1. Al3Ga2P5 (I-4m2): PBE cell volume per atom 20.9 A^3/atom
2. AlVRe2 (F-43m): MS2 cell volume per atom 14.0 A^3/atom
3. TiGeO4 (P6_3mc): r²SCAN (remark: doubtful: it includes the strain energy of another functional's geometry) TiO2–GeO2 mixing energy (P63/mmc endmembers as reference) -54.02 meV per atom
4. A15 Cr3Ir: PBEsol density of states N(E) averaged over approximately EF ± 0.4 eV 1.365 states/eV per atom
5. PdSeS (Pca21): HSE06 calculated Eg (direct) 1.468 eV; vs experiment: PdSeS (alloy, Pbca): band gap = 0.65 eV
6. Co3Pd (Imm2): MACE-MPA-0 (machine-learned potential) cell volume per atom 12.2 A^3/atom
7. MoWO6 (P4mm): PET-OMAD-S (machine-learned potential) highest phonon frequency at q = 0 for the cell used in the calculation 996.9 1/cm
8. Ti3MoSi4 (Pmmm), Fe substituting for Mo, under -1.5% of biaxial strain in the (010) plane (on the ordered crystal's own axes), 1 in 4: PBEsol unit-cell edge length a 3.440 Å, lattice parameter b 4.333 Å, unit-cell parameter c 7.399 Å, average distance from the dopant site to its 12 nearest neighbors 2.668 Å, atomic volume change ΔΩ/Ω0 -1.514 %
9. (11-20)-oriented SnGe3 surface (R3m), 8.3 Å layer with hydrogen surface passivation: PBE+D3 EA 3.74 eV
10. Cs2Pb2Cl3Br3 (Amm2): PW91 cell volume per atom 37.5 A^3/atom
11. TaV3P4 (Cm): SevenNet-l3i5 (machine-learned potential) enthalpy of formation -0.83 eV atom⁻¹
12. (110)-oriented MnPdNiAl surface (P4mm), 4.2 Å thick layer: PBE workfunction 4.50 eV